Within r2SCAN+U, LuCu3CrTc3O12 in No. 148 is found to have a bulk modulus of 230 GPa.

Within DFT-r2SCAN, chromium germanium carbide in No. 166 is found to have a bulk modulus of 133 GPa. Experiment gives Cr2GeC (P63/mmc) a bulk modulus of 169 GPa (anvil cell compression).

Ba4MgScRuMoO12 in Pmmn was studied in r2SCAN+U+rVV10, where its bulk modulus equals 151 GPa.

lanthanum yttriate in No. 8 was studied in DFT-r2SCAN, where its bulk modulus equals 140 GPa.

Within DFT-r2SCAN, Ti3FeN (titanium iron nitride) in No. 221 is found to have a bulk modulus of 178 GPa.

Within DFT-r2SCAN, Ni3Ga2As in P-6m2 is found to have a bulk modulus of 148 GPa.

AgScS2 in P3m1 was studied in DFT-r2SCAN, where its bulk modulus equals 74 GPa.

Within DFT-r2SCAN, Mn3FeB16 in P2/m is found to have a bulk modulus of 281 GPa.

Within DFT-r2SCAN, LaYAl2O6 (lanthanum yttrium aluminum oxide) in No. 44 is found to have a bulk modulus of 202 GPa.

Within r2SCAN+U, alpha-copper diarsenate is found to have a bulk modulus of 77 GPa.

ordered Sn0.25Ge0.75Te in No. 160 was studied in r2SCAN+rVV10, where its bulk modulus equals 34 GPa. Experimentally, Sn0.25Ge0.75Te (alloy, R3m) has a bulk modulus of 34 GPa (resonant ultrasound spectroscopy at room temperature).

SiB10P10 in I41md was studied in DFT-PBEsol, where its bulk modulus equals 164 GPa.

Zr12Ti3CrRu8O4 in No. 166 was studied in DFT-r2SCAN, where its bulk modulus equals 194 GPa.

Within DFT-r2SCAN, cobalt monoboride in No. 62 is found to have a bulk modulus of 326 GPa.

cobaltous fluoride in No. 60 was studied in r2SCAN+U, where its bulk modulus equals 106 GPa. Experimentally, CoF2 (P42/mnm) has a bulk modulus of 102 GPa.

Within DFT-r2SCAN, Zr2InB2 (zirconium indium boride) in No. 187 is found to have a bulk modulus of 145 GPa.